PET-MAD-S 1.6+D3(BJ) (machine-learned potential) predicts that AlSb has an atomic volume of 29 A^3/atom. In experiments on it, the volume is 28.86 Å³/atom (diffraction).
MACE-MPA-0+D3(BJ) (machine-learned potential) predicts that BaCaSn2O6 (P4/mmm) has an atomic volume of 14 A^3/atom.
PET-OMAD-S (machine-learned potential) gives In5GaP3As3 (Cm) an atomic volume of 26 A^3/atom.
LDA gives RbKNiF6 (F-43m) an atomic volume of 14 A^3/atom.